hybrid DFT (HSE06) gives the (110) TiSnS3Se surface (space group Imm2) (10.1 Å thick) a theoretical bandgap of 1.35 eV. r2SCAN+D3(BJ)-ATM predicts that an ultrathin sheet of MoSTe (space group Pmmn) (number of layers: 1) has a cleavage energy of 0.30 J/m2. SCAN+rVV10 gives the (11-20) CsLiSnCl6 surface (space group P312) (13.0 Å thick) (remark: doubtful: it includes the strain energy of another functional's geometry) a surface energy γ of 0.29 J/m2. SevenNet-0 (machine-learned potential) gives Bi4SeTe5 (space group C2/m) a formation energy of -0.26 eV per atom. DFT (LDA) gives a neutral Zr vacancy (next to 1 Hf, 12 Zn and 3 Zr) in HfZr3Zn8 (space group P3m1) (36-atom cell) an average DOS within approximately ±0.4 eV of the Fermi level of 0.866 states/eV per atom. rVV10 gives the neutral F_i defect in Hf4TaSe10 (space group P-3m1) (45-atom supercell, referenced to the pure elements) a formation energy of -1.86 eV. v2-sregTM predicts that a (11-20)-oriented film of IrRhZn4Si2 (ca. 8 Å thick, outermost iridium exchanged for platinum) has a work function Φ of 4.73 eV. DFT (r2SCAN) gives the (110) Ir2Ni surface (space group Immm) (13.0 Å thick) a work function Φ of 5.42 eV. EAM (force field) gives the (100) Ti2Co2Pd surface (space group P4/mbm) (13.5 Å thick) a surface energy γ of 1.58 J/m2. B1WC predicts that FrCu3S2 (space group P-3m1) has a theoretical maximum gap around the Fermi energy of 2.725 eV and a theoretical highest occupied to lowest unoccupied eigenvalue gap of 2.725 eV. DFT (r2SCAN) gives the (001) Ta2Mo surface (space group P4/nmm) (9.8 Å thick) a theoretical bandgap of 0.00 eV. TASK gives the (11-20) WMoAl2N4 surface (space group P3m1) (4.5 Å thick) an E_vac − E_CBM of 2.66 eV. DFT (r2SCAN) predicts that bowieite (dirhodium trisulfide) has a volume of 15.8 A^3/atom. Experimentally, Rh2S3 (Pbcn) has a volume of 15.54 Å³/atom (diffraction). DFT (r2SCAN) gives SrCuMnSe3 (space group Cmcm) an a of 3.980 angstrom, a lattice parameter b of 13.27 angstrom and a unit-cell parameter c of 9.940 angstrom. hybrid DFT (HSE06) gives the S_N defect in perovskite LaZrNO2 (substituted fraction x = 1/8) a theoretical maximum gap around the Fermi energy of 2.751 eV and a theoretical highest occupied to lowest unoccupied eigenvalue gap of 0.000 eV. Experimentally, undoped LaZrNO2 (Pnma) has a band gap of 2.8 eV. HISS predicts that Eu substituting for Sr in Sr4BiP2 (space group I-42d) (1 in 16) has an average DOS within approximately ±0.4 eV of the Fermi level of 0.442 states/eV per atom, a degree of spin polarisation around E_F of 38.27 %, a M_tot per cell of 3.625 Bohr magnetons and a highest spin moment of any atom of 6.535 Bohr magnetons. optPBE-vdW gives the (11-20) Pt3Cu surface (space group R-3m) (6.8 Å thick) (remark: doubtful: it includes the strain energy of another functional's geometry) a surface energy γ of 2.02 J/m2. MS-PBEl gives the (001) Ni3Si4 surface (space group C2/m) (17.9 Å thick) (remark: doubtful: it includes the strain energy of another functional's geometry) a surface energy γ of 1.72 J/m2. SevenNet-0 (machine-learned potential) gives a neutral Se vacancy in BaAl2S2Se2 (space group Cccm) (42-atom cell, from the pure elements) a formation energy of 2.93 eV. hybrid DFT (HSE06) predicts that the (100) surface of LiAuS2 (space group C2/m) (16.8 Å film) has a valence band maximum below the vacuum level of 6.35 eV. DFT (LDA) predicts that the (100) In2GaP2As surface (space group I-4m2) (4.1 Å thick) has an E_vac − E_CBM of 3.98 eV. hybrid DFT (HSE06) predicts that the (100) LaRhNiGa2 surface (space group P4/nmm) (4.3 Å thick) (remark: doubtful: it includes the strain energy of another functional's geometry) has a surface energy γ of 1.19 J/m2. hybrid DFT (HSE06) predicts that the Li_Pd defect (5-fold site) in Ca2RhPd3Ge4 (space group P-4m2) (dopant: Li, 8.33%) has an average DOS within approximately ±0.4 eV of the Fermi level of 0.342 states/eV per atom. DFT-PBEsol gives FrNa2Bi (space group Pmmn) an average DOS within approximately ±0.2 eV of the Fermi level of 0.174 states/eV per atom, a G_Hill of 5.91 GPa, a Young's modulus (Voigt–Reuss–Hill average) of 15.14 GPa, a Poisson's ratio (Hill) of 0.281, a speed of sound (longitudinal, polycrystalline) of 1.997 km s⁻¹ and a transverse elastic wave velocity in the polycrystal of 1.101 km s⁻¹.